Calculated properties

## ZrPdGe (space group Pnma), axes b < a < c
r²SCAN results
lattice constant a: 6.707 Å
lattice constant b: 3.963 Å
lattice constant c: 7.735 Å
experimental value: a = 6.677, b = 3.954, c = 7.702 Å (quoted from experiment, on the paper's own axes)

## La2CCl (space group #166)
RPBE results
lattice constant a (hexagonal axes): 3.900 Å
lattice constant c (hexagonal axes): 22.504 Å

## magnesium-doped ZnO, hexagonal BN-like polymorph with planarity enforced, 16.7% cation-site doping, stress-free, one quasi-random Zn40Mg8O48 cell
r2SCAN+rVV10 results
remark: not checked against measurements
lattice constant a: 3.426 Å
lattice constant c: 4.389 Å

## AlN (wurtzite), In content 33.3% of cation sites, (0001) film at -3% biaxial strain, one quasi-random Al32In16N48 cell
r2SCAN+rVV10 results
remark: not checked against measurements
lattice constant a: 3.144 Å
lattice constant c: 5.321 Å

## gallium-doped AlN, hexagonal BN-like polymorph with planarity enforced, 33.3% cation-site doping, stress-free, one quasi-random Al32Ga16N48 cell
PBEsol results
lattice constant a: 3.304 Å
lattice constant c: 4.327 Å

## La:ZrO2 (polar Pca2_1, 12.5% cation substitution, adjacent cation planes ⊥ a filled in sequence, compensating vacancies on 3.12% of O sites), stress-free, Zr28La4O62 cell
r2SCAN+rVV10 results
remark: not checked against measurements; a more distorted form of the stress-free polar phase is lower
lattice constant a: 5.302 Å
lattice constant b: 5.148 Å
lattice constant c: 5.149 Å

## wurtzite AlN with 2.08% of the anions replaced by P, stress-free, Al48PN47 cell
HSE06 results
remark: not checked against measurements
lattice constant a: 3.120 Å
lattice constant c: 4.995 Å

## wz-AlN:Li,Ti with 8.33% Li and 16.7% Ti as percentages of all cation sites, stress-free, one quasi-random Al36Ti8Li4N48 cell
PBEsol results
remark: not checked against measurements
lattice constant a: 3.165 Å
lattice constant c: 4.956 Å

## fluorite-type PtGa2 (space group #225)
RPBE results
lattice constant a: 6.0596 Å
experimental value: a = 5.923 Å (cubic)

## wz-AlN:Ca,Ti with 16.7% Ca and 16.7% Ti as percentages of all cation sites, (0001) film at -3% biaxial strain, one quasi-random Al32Ca8Ti8N48 cell
LDA results
remark: not checked against measurements
lattice constant a: 3.132 Å
lattice constant c: 5.190 Å

## sphalerite-type Al0.75Sc0.25N with Zr occupying 18.8% of the cation sublattice and compensating vacancies occupying 6.25% of it, stress-free, one quasi-random Al24Sc12Zr9N48 cell
r²SCAN results
remark: not checked against measurements
lattice constant a: 4.619 Å

## strontium-doped ZnO, hexagonal BN-like polymorph with planarity enforced, 4.17% cation-site doping, stress-free, one quasi-random Zn46Sr2O48 cell
LDA results
remark: not checked against measurements
lattice constant a: 3.400 Å
lattice constant c: 4.459 Å

## sphalerite-structure ZnO:(Li,In) with 4.17 at.% Li and 4.17 at.% In relative to all cations, stress-free, one quasi-random Zn44Li2In2O48 cell
LDA results
remark: not checked against measurements
lattice constant a: 4.503 Å

## perovskite-phase SrTiO3, stress-free, space group R3c, pseudocubic axes a ≤ b ≤ c
PBEsol results
remark: its symmetry isn't settled
lattice constant a: 3.892 Å
lattice constant b: 3.892 Å
lattice constant c: 3.894 Å
volume per formula unit: 58.99 Å³

## perovskite (SrTiO3)_4 containing 1 substitutional Ba at Sr positions, (110) film at -2% biaxial strain, space group Pmm2, pseudocubic axes a ≤ b
PBEsol results
remark: not checked against measurements; for one orientation of the dopants
lattice constant a: 3.907 Å
lattice constant b: 3.907 Å
lattice constant c: 3.839 Å
volume per formula unit: 58.57 Å³
mean bond angle at the anions that join octahedra: 173.3 degrees
largest deviation of a cell angle from 90°: 2.0 degrees

## anatase TiO2:Ca,F (1 Ca replacing Ti, 2 F replacing O, 16-formula-unit cell), lowest arrangement found, stress-free, space group P-4m2, the ideal anatase cell's axes a ≤ b
PBEsol results
remark: not checked against measurements
lattice constant a: 3.778 Å
lattice constant b: 3.778 Å
lattice constant c: 9.884 Å
volume per formula unit: 35.26 Å³

## AlN (wurtzite), Dy content 4.17% of cation sites, stress-free, one quasi-random Al46Dy2N48 cell
PBEsol results
remark: not checked against measurements
lattice constant a: 3.141 Å
lattice constant c: 5.013 Å

## Al0.67Sc0.33N:Zn (rock salt, 6.25 cation% Zn, 2.08% of N sites vacant for charge compensation), stress-free, one quasi-random Al29Sc16Zn3N47 cell
LDA results
remark: not checked against measurements
lattice constant a: 4.193 Å

## L12 TiIr3 (space group #221)
r²SCAN results
lattice constant a: 3.851 Å
experimental value: a = 3.858 Å (diffraction)

## alpha-Rh2As
RPBE results
lattice constant a: 5.773 Å
experimental value: a = 5.675 Å (α, anti-CaF2 type (C1))

## polar orthorhombic (Pca21) HfO2 with Ni on 6.25% of the cation sites and compensating vacancies on 3.12% of the O sites, stress-free, one quasi-random Hf30Ni2O62 cell
HSE06 results
remark: not checked against measurements
lattice constant a: 5.224 Å
lattice constant b: 5.035 Å
lattice constant c: 5.075 Å

## B-substituted AlN in the zinc blende structure, with a B cation site fraction of 2.08%, stress-free, one quasi-random Al47BN48 cell
r2SCAN+rVV10 results
remark: not checked against measurements
lattice constant a: 4.351 Å

## rocksalt-structured Al0.75Sc0.25N with substitutional Ge (12.5% of cation sites) and charge-compensating cation vacancies (4.17% of cation sites), stress-free, one quasi-random Al28Sc12Ge6N48 cell
PBEsol results
remark: not checked against measurements
lattice constant a: 4.190 Å

## delta-tungsten carbide
PBEsol results
lattice constant a: 2.8992 Å
lattice constant c: 2.8272 Å
experimental value: a = 2.906, c = 2.837 Å (hexagonal WC, ceramic, X-ray diffraction)